Computed values

With PET-OMat-S (machine-learned potential), we obtain for orthorhombic Rb4PCl [Pmn21, no. 31] a shear modulus (Hill average) of 3.51 GPa and a Young's modulus (Hill average) of 9.09 GPa.

With DFT (PBE), we obtain for a neutral Cu-on-Li antisite (Cu(Li)) in tetragonal LiCu2P2 [I4/mmm, no. 139] (25 atoms per supercell) a density of states within about 0.4 eV of the Fermi level of 0.198 states/eV per atom.

With DFT-LDA, we obtain for a (010) film of TiGe2 (about 11 Å thick) a work function of 4.81 eV.

Calculations on L12 TaIr3 [Pm-3m, no. 221] with DFT (PBE) yield a volume of 15.1 Å³ per atom. In the lab, it shows a volume of 14.67 Å³/atom (diffraction).